Simulation summary

K2Na2ThO4 (C2/m) by GGA-PBEsol => formation energy per atom -2.16 eV/atom
(110)-oriented L21 VRu2Ga surface, 6.3 Å thin film by r²SCAN => calculated VBM–CBM gap 0.00 eV
Cu2ZnSnSe4 (I-42m), Rh substituting for Cu, 25% Rh by PBEsol+DMFT => maximum PM-phase persistent d-shell moment 1.354 μ_B, largest instantaneous d-electron local moment 1.647 μ_B
CaScSe2 (P4/nmm) by PET-MAD-S 1.6 (machine-learned potential) (remark: without LO-TO splitting) => highest Γ-point phonon frequency 246 1/cm
(001)-oriented AuSn3Sb surface (P21/c), 5.9 Å thin film by PBEsol+D3(BJ) (remark: doubtful) => electronic density of states near the Fermi level (within about 0.2 eV) 0.546 states/eV per atom
(0001)-oriented Pd3Ni surface (P63/mmc), 4.4 Å thin film by GGA-PBEsol => workfunction 5.27 eV
ZrSn3SSe7 (P1), Cl_Se (site 1 of 7), 1 in every 14 substituted by MACE-MPA-0+D3(BJ) (machine-learned potential) => ΔE_sub -1.33 eV
BaNiZnAs2 (I-4m2), (100) surface, 6.1 Å film by vdW-DF (remark: doubtful: it includes the strain energy of another functional's geometry) => E_surf 0.81 J m⁻²
LiSbS2 (R-3), neutral V_S (5-fold site), relative to the pure elements, supercell of 48 atoms by PET-MAD-S 1.6 (machine-learned potential) => E_form 1.76 eV
CrGa2Sb2 (Ibam) by HSE => electronic density of states near the Fermi level (within about 0.2 eV) 0.099 states/eV per atom, spin polarization ratio near the Fermi energy -21.73 %, maximum local spin moment 2.477 μ_B [experiment: CrGa2Sb2 (orthorhombic Iba2): ordered moment 1.5 μB (ceramic, for Cr, SQUID magnetometry)]
CaPtGeSi2 (I4mm), Zn_Ge, 1 in every 9 substituted by HSE => electronic density of states near the Fermi level (within about 0.4 eV) 0.242 states/eV per atom
ζ′-Au5Sn, Nb_Au (next to 10 Au and 2 Sn), 1 in every 20 substituted by r²SCAN => ΔE_sub 0.20 eV